crystal, symmetry, case, theory, remark, CBM depth below vacuum [eV], expt.
MgCdSe2, P3m1, "(11-20) surface, 6.5 Å film", GGA-PBE, -, 3.82, -
MgSn₃O₄, No. 8, "2D form, 1-layer", PBE+D3(BJ), doubtful, 3.01, -
(11-20)-oriented ordered Si₀.₅Ge₀.₂₅Sn₀.₂₅ surface, No. 160, "d_slab = 8.2 Å, hydrogen termination", GGA-PBEsol, -, 3.54, -
(010)-oriented ordered Sc₀.₅In₀.₅N surface, No. 12, 6.5 Å slab, GGA-PBE, -, 3.98, -
Cd2SeTe, P3m1, "(11-20) surface, 4.5 Å film", LDA, -, 3.55, -
AlH3, Pnnm, "(010) surface, 11.0 Å film", revPBE+D3(BJ), -, 2.89, -
(010)-oriented tantalum pentoxide surface, No. 59, 6.5 Å slab, HSE06@PBE, -, 3.04, Ta2O5 (phase not stated): electron affinity 3.3 eV
(0001)-oriented ilmenite-type lithium niobate surface, No. 148, 18.9 Å slab, GGA-PBEsol, -, 2.76, LiNbO3 (R3c): electron affinity 1.5 eV
GeBi₂Te₄, No. 166, "2D form, 2-layer slab", LDA, -, 4.39, -
(11-20)-oriented AlBAsSb surface, No. 160, 7.8 Å slab, GGA-PBE, -, 4.39, -
w-BN, P63mc, "(10-10) surface, 6.6 Å film", r²SCAN, -, 1.03, "BN (cubic, F-43m): electron affinity -0.3 eV"
BiSbTe₃, No. 160, "2D form, 1-layer", PBE+D3(BJ), -, 4.22, -
CdMnCl4, C2/m, "sheet, 2 layers", HSE, -, 3.40, -
(11-20)-oriented ordered In₀.₅Ga₀.₅Sb surface, No. 156, 6.8 Å slab, PBEsol+D3, -, 4.40, -
wurtzite CdTe, P63mc, "(10-10) surface, 15.9 Å film", r²SCAN, -, 3.98, CdTe (F-43m): electron affinity 4.28 eV
(11-20)-oriented SrIn₂P₂ surface, No. 194, 8.2 Å slab, GGA-PBE, -, 2.94, -
BiAlS₃, No. 156, "2D form, 2-layer slab", PBE+D4, doubtful, 3.64, -
WMoS₃Se, No. 6, "2D form, 2-layer slab", HSEsol, doubtful, 4.51, -
WSSe, No. 164, "2D form, 4-layer slab", r²SCAN+D3(BJ), -, 3.58, -
zinc-blende InSb, F-43m, "(110) surface, 4.7 Å film", r²SCAN, -, 3.76, "electron affinity 4.59 eV (single crystal, (110) face, photoelectric threshold minus gap)"
(100)-oriented ordered Sn₀.₅Ge₀.₅O₂ surface, No. 65, 6.5 Å slab, PBE0@PBE, -, 6.67, -
lonsdaleite (carbon), -, "(10-10) facet, d_slab = 10.8 Å, hydrogen termination", r²SCAN+D4, -, 0.50, -
ordered MgI₀.₂₅Br₁.₇₅, -, 2D form, GGA-PBEsol, -, 2.24, -
(10-10)-oriented wurtzite cadmium sulfide surface, -, 18.2 Å slab, PBE0@PBE, -, 4.17, CdS (P63mc): electron affinity 4.5 eV (n-type)